Computed values

Experimentally, CaTe (Fm-3m) has a volume of 31.93 Å³/atom (diffraction).
Task: estimate the PBE result for rock salt calcium telluride (Fm-3m, #225).
Answer: volume 32.8 Å³ per atom

Q: What does PBEsol give for trigonal C3 Ge2 Sn5 (P3m1, #156)?
A: The volume is 20.2 Å³ per atom.

Task: estimate the PET-OMAD-S (machine-learned potential) result for trigonal Cd2 Hg1 S2 Te1 (P3m1, #156).
Answer: volume 27.8 Å³ per atom

Q: What does PBEsol give for NiCu5Al2 (R-3m)?
A: The volume is 11.8 Å³ per atom.

Q: What does r2SCAN give for orthorhombic Si4 Ta2 Ti1 W1 (Pmm2, #25)?
A: The volume is 15.3 Å³ per atom.

Experiment gives unstrained CoF2 (P42/mnm) a volume of 11.69 Å³/atom (diffraction).
Task: estimate the PBE result for tetragonal cobalt difluoride (P4_2/mnm, #136) ((001) in-plane biaxial strain of -2.4%).
Answer: volume 11.7 Å³ per atom

Q: What does SevenNet-l3i5 (machine-learned potential) give for tetragonal Hf2 O6 Pb1 Sn1 (P4/mmm, #123)?
A: The volume is 14.3 Å³ per atom.

Task: estimate the PET-OMAD-S (machine-learned potential) result for cubic Ir4 Ti1 Zr1 (F-43m, #216) (P = 20 GPa).
Answer: volume 15.0 Å³ per atom

As measured, unstrained HfO2 (P21/c) has a volume of 11.53 Å³/atom (diffraction).
Q: What does PBEsol give for ferroelectric orthorhombic hafnium dioxide ((001) in-plane biaxial strain of -1.2%)?
A: The volume is 10.7 Å³ per atom.

When unstrained Bi3 Sr4 (I-43d) is measured, the volume is 36.81 Å³/atom (diffraction).
Task: estimate the PBE result for cubic Bi3 Sr4 (I-43d, #220) (uniaxial strain ε = -1.2% along [111]).
Answer: volume 38.4 Å³ per atom

Measurements on C (Fd-3m) find a volume of 5.67 Å³/atom (313 K, diffraction).
Task: estimate the RPBE+SOC result for body-centered tetragonal carbon.
Answer: volume 6.1 Å³ per atom

Q: What does PBE give for trigonal Cu2 In1 O4 Sc1 (P-3m1, #164) ((0001) in-plane biaxial strain of -1%)?
A: The volume is 13.5 Å³ per atom.

Task: estimate the SevenNet-0 (machine-learned potential) result for orthorhombic Ag3 K3 P2 (Pmmm, #47).
Answer: volume 36.2 Å³ per atom

Q: What does LAK give for full-Heusler NbFe2Al (Fm-3m, #225)?
A: The volume is 13.1 Å³ per atom.

Q: What does PBE+U give for hexagonal Cu1 Mn3 O8 Sc1 (P6_3mc, #186)?
A: The volume is 11.0 Å³ per atom.

Task: estimate the PET-OMat-S (machine-learned potential) result for CuPt-ordered GaAlAs2 (R3m, #160).
Answer: volume 23.7 Å³ per atom